Simulation summary

Na2MgSiTe4 (Pc); HSE; calculated band gap: 2.7 eV
orthorhombic SiS2; HSE; calculated band gap: 3.8 eV
Pb4La2O7 (C2/m); r²SCAN; calculated band gap: 2.4 eV
CsRbAgNbS4 (C2/c); HSE; calculated band gap: 3.2 eV
Cu2ScInO4 (P2/m); HSE; calculated band gap: 2.7 eV
TlPO3 (P-421c); HSE; calculated band gap: 4.6 eV
Au4Bi2Sb3 (P63/mmc); r2SCAN+D4; calculated band gap: 0.0 eV
NaCuHfSe3 (Pnma); HSE; calculated band gap: 1.1 eV; vs observed: NaCuHfSe3 (P21/m): band gap 1.3 eV (powder, diffuse reflectance)
GaAlSb2 (I-42d); DD-r2SCANH with spin-orbit coupling; calculated band gap: 1.2 eV
In7GaS8 (Pm); DD-RSH-CAM with spin-orbit coupling; calculated band gap: 2.2 eV
Sr5O2(AsO3)(AsO4) (P1); HSEsol; calculated band gap: 4.2 eV
Na2Sn3ON2 (Cm); r2SCAN+rVV10; calculated band gap: 1.3 eV
Si39P2Se40S39 (P1); HSE; calculated band gap: 2.5 eV
hexagonal InN; r2SCAN+rVV10; calculated band gap: 0.1 eV; vs observed: band gap 0.7 eV (approximate)
LiPr2BN2Te2 (C2); r2SCAN+rVV10 (remark: 4f levels left out); calculated band gap: 0.0 eV
Hf2Si3Te (Cmcm); r2SCAN+rVV10; calculated band gap: 0.0 eV